r²SCAN gives Cd1 Cu1 In1 S3 (No. 8) a B$_{0}$ of 68 GPa.
PET-OMat-S (machine-learned potential) predicts that C1 V2 Zr1 (No. 63) has a B$_{0}$ of 192 GPa.
PET-OMat-S (machine-learned potential) predicts that Hf1 Si1 Ti1 (No. 189) has a B$_{0}$ of 138 GPa.
GGA-PBEsol predicts that Ca3 Pt1 Sr1 (No. 221) has a B$_{0}$ of 30 GPa.
PET-OMat-S (machine-learned potential) predicts that ordered Fe$_{3}$Sn$_{0.5}$Si$_{0.5}$ (No. 123) has a B$_{0}$ of 148 GPa.
GGA-PBEsol predicts that Al2 In1 Pd9 (No. 71) has a B$_{0}$ of 184 GPa.
MACE-MPA-0 (machine-learned potential) predicts that Al3 Rh1 Ru3 Ti1 (No. 38) has a B$_{0}$ of 211 GPa.
PET-OMAD-S+D3(BJ) (machine-learned potential) gives Cd2 Hg1 Se5 Zn2 (No. 160) a B$_{0}$ of 59 GPa.
GGA-PBEsol predicts that Ga6 Sc1 Zr2 (No. 191) has a B$_{0}$ of 106 GPa.
GGA-PBEsol gives Ti2V3C4 (C2/m) a B$_{0}$ of 241 GPa.
GGA-PBEsol gives In1 Pt1 Rh1 Sc1 (No. 119) a B$_{0}$ of 168 GPa.
PET-OMat-S+D3(BJ) (machine-learned potential) predicts that Al2 S2 Se2 Sr1 (No. 66) has a B$_{0}$ of 37 GPa.
LDA predicts that Cd2 Hg2 S1 Se1 Te2 (No. 35) has a B$_{0}$ of 52 GPa.
PET-OMat-S (machine-learned potential) gives Ba2AuSb (P4/mmm) a B$_{0}$ of 30 GPa.
GGA-PBEsol gives Ag2 Pb1 Se4 Zn1 (No. 82) a B$_{0}$ of 54 GPa.
GGA-PBEsol gives Al3 Ca2 Mg1 (No. 166) a B$_{0}$ of 50 GPa.
SevenNet-0 (machine-learned potential) gives Al1 Mo3 Ru4 (No. 65) a B$_{0}$ of 269 GPa.
GGA-PBEsol gives Au4 La3 Y3 Zn2 (No. 139) a B$_{0}$ of 74 GPa.
MACE-MPA-0 (machine-learned potential) gives Cd1 S2 Se2 Zn3 (No. 38) a B$_{0}$ of 56 GPa.
r²SCAN predicts that ordered Mg$_{0.5}$Cd$_{0.5}$Te (No. 122) has a B$_{0}$ of 39 GPa.
r²SCAN gives GaP (P42/mnm) a B$_{0}$ of 82 GPa. Experiment gives GaP (F-43m) a bulk modulus of 88.7 GPa.
MACE-MPA-0 (machine-learned potential) predicts that Na2YAgI5Br (P1) has a B$_{0}$ of 9 GPa.
GGA-PBEsol predicts that Al1 Ga1 Po1 Te4 (No. 82) has a B$_{0}$ of 22 GPa.
r²SCAN gives AgSnSb (F-43m) a B$_{0}$ of 63 GPa.